Simulation summary

With DFT (PBEsol), we obtain for rock salt scandium monosulfide (Fm-3m) (pressure: 4 GPa) a volume of 16.5 Å³/atom. Experimentally, ScS (Fm-3m) at ambient pressure has a volume of 17.23 Å³/atom (diffraction).

Calculations on CuAu-ordered InGaSb2 (P-4m2) with LAK yield an E_f of -0.30 eV/atom.

Calculations on SnB3 (R-3m) with DFT (r2SCAN) (remark: without LO-TO splitting) yield a highest-frequency Γ mode without LO–TO splitting of 760 cm⁻¹.

Calculations on B2 RuSc ((001) in-plane biaxial strain of +1%) with DFT (PBEsol) (remark: without LO-TO splitting) yield a highest-frequency Γ mode without LO–TO splitting of 214 cm⁻¹.